Q: What does PBEsol give for Cu2Ga2SeTe3 in C2 (-3.6% biaxial strain in the (001) plane)?
A: The theoretical direct gap E$_g$,dir is 0.325 eV.

Task: estimate the rev-vdW-DF2 result for GaAsSiS in P3m1.
Answer: formation energy from the elements -0.37 eV per atom

Q: What does r²SCAN+rVV10 give for Na$_3$VS$_2$Se$_2$ in Fmm2?
A: The hole effective mass (harmonic mean over directions) is 0.613 m₀.

Q: What does r2SCAN give for rocksalt InSe in Fm-3m (biaxially strained by +2.25% in the (001) plane)?
A: The near-Fermi-level density of states (DOS, window half-width ≈ 0.2 eV) is 0.437 states/eV per atom and the mean Fermi speed is 8.673 10⁵ m/s.

Task: estimate the HSE06 result for Ir$_2$PtNiAl$_2$ in P4mm.
Answer: V/N 13.2 A^3/atom

Q: What does r2SCAN give for CdAl4As4S in R3m (+1.5% biaxial strain in the (0001) plane)?
A: The softest optical mode frequency at q = 0 (negative if unstable) is 42.46 cm-1, the directionally averaged lattice thermal conductivity κ$_L$ at room temperature is 19.39 W/m-K, the phonon thermal conductivity κ$_{ph}$ in the plane normal to c at room temperature is 25.28 W/m-K and the isotopically pure lattice thermal conductivity κ$_{pure}$ at room temperature, averaged over x, y and z is 19.63 W/m-K.

Q: What does r2SCAN give for antifluorite Li$_2$O?
A: The V/N is 8.0 A^3/atom.
In the lab, it shows a volume of 8.19 Å³/atom (diffraction).

Task: estimate the r2SCAN result for ScTiCo$_4$ in F-43m (remark: without LO-TO splitting).
Answer: highest optical phonon frequency at Γ 350 cm-1

Q: What does r²SCAN+SOC give for YScSn$_2$ in Amm2?
A: The formation energy from the elements is -0.75 eV per atom.

Q: What does SevenNet-0 (machine-learned potential) give for In$_2$Al$_4$P$_5$As in P3m1?
A: The softest optical mode frequency at q = 0 (negative if unstable) is 38.99 cm-1.

Q: What does BEEF-vdW give for Ni3N in P6322 (-1.2% biaxial strain in the (10-10) plane)?
A: The V/N is 10.0 A^3/atom.

Q: What does PBEsol give for Ti$_2$Ru$_3$PtAl$_2$ in I-4m2?
A: The softest optical mode frequency at q = 0 (negative if unstable) is 134.0 cm-1.

Task: estimate the HSE06 result for Hg$_2$CuSbS$_4$ in I-42m.
Answer: formation energy from the elements -0.17 eV per atom

Q: What does LDA+U give for BeLiVO$_4$ in I-4?
A: The theoretical band-gap energy is 3.83 eV.

Q: What does PBEsol give for Ag$_3$AlB$_8$ in P6/mmm?
A: The V/N is 9.8 A^3/atom.

Q: What does rVV10 give for Na$_2$ThCl$_6$ in P-31m?
A: The V/N is 28.2 A^3/atom.

Task: estimate the HSE06 result for AlAs in P42/mnm.
Answer: V/N 24.1 A^3/atom
Experimentally, AlAs (F-43m) has a volume of 22.67 Å³/atom (diffraction).

Q: What does optB88-vdW give for Lu$_2$Co$_2$Al in Immm (remark: doubtful: it includes the strain energy of another functional's geometry)?
A: The formation energy from the elements is -0.50 eV per atom.

Q: What does r2SCAN give for ordered Si$_{0.5}$Ge$_{0.5}$ in P6$_3$mc?
A: The softest optical mode frequency at q = 0 (negative if unstable) is 67.36 cm-1, the directionally averaged lattice thermal conductivity κ$_L$ at room temperature is 103.5 W/m-K, the phonon thermal conductivity κ$_{ph}$ in the plane normal to c at room temperature is 109.7 W/m-K, the phonon thermal conductivity along the c-axis at room temperature is 91.13 W/m-K and the isotopically pure lattice thermal conductivity κ$_{pure}$ at room temperature, averaged over x, y and z is 148.1 W/m-K.

Task: estimate the PBEsol result for Cu2Al2SeS3 in C2 (-1% uniaxial strain along [010]).
Answer: strain energy 0.353 meV atom⁻¹ and uniaxial stress (tension positive) -0.597 GPa

Q: What does HSE06 give for BaCdAu$_2$Zn in F222?
A: The incompressibility is 54 GPa.

Q: What does LDA give for GeTe$_2$ in I4/mmm (remark: doubtful: it includes the strain energy of another functional's geometry)?
A: The formation energy from the elements is 0.08 eV per atom.

Task: estimate the PBEsol+DMFT result for α-Co in P6$_3$/mmc ([1-100], [0001] shear strain component = +4.5%).
Answer: largest screened d-shell local moment in the paramagnetic phase 0.638 Bohr magnetons, maximum instantaneous local moment of a d shell 1.580 Bohr magnetons and quasiparticle mass enhancement factor m*/m$_b$ 1.977

Q: What does SevenNet-0 (machine-learned potential) give for NiSi2 in Fm-3m?
A: The formation energy from the elements is -0.37 eV per atom.
Measurements on NiSi2 (Fm-3m) find a formation enthalpy of -94.2 kJ/mol, or -0.325 eV/atom (298 K).

Q: What does rSCAN give for Al5Bi2As2Sb in R3m (remark: doubtful: the gap is so narrow that the bands may be inverted)?
A: The electron band mass is 0.07 m₀.

Q: What does r2SCAN give for Pb2AlNbO6 in Fm-3m (+1.2% shear strain between [001] and [110]) (remark: without LO-TO splitting)?
A: The highest optical phonon frequency at Γ is 814 cm-1.

Task: estimate the r²SCAN+D3(BJ)-ATM result for Ba$_2$Sr$_2$AsSbI$_2$ in P2/m.
Answer: electron band mass 0.41 m₀

Q: What does ωB97X give for FrYSe$_2$ in R-3m (uniaxial strain ε = -1.6% along [11-20])?
A: The theoretical band-gap energy is 7.03 eV.

Task: estimate the PBEsol result for Ta$_3$In in P4/mmm (biaxially strained by +1.2% in the (100) plane).
Answer: V/N 18.6 A^3/atom

Q: What does HSE06+D3(BJ) give for Sn$_3$PtS$_4$Se$_4$ in P3m1?
A: The theoretical band-gap energy is 1.54 eV.

Q: What does r2SCAN give for Mg2Cd4TeSSe4 in C2/m (-1.5% biaxial strain in the (001) plane) (remark: doubtful: the gap is so narrow that the bands may be crossed or inverted)?
A: The theoretical band-gap energy is 0.11 eV.

Task: estimate the MS-B86bl result for Pb6S5 in C2/m.
Answer: V/N 28.1 A^3/atom